Calculated properties

Q: What does rSCAN give for YBa2Cu3O7 [Pmmm]?
A: The mean atomic volume is 13.2 Å3/atom.
As measured, it has a volume of 13.25 Å³/atom (diffraction).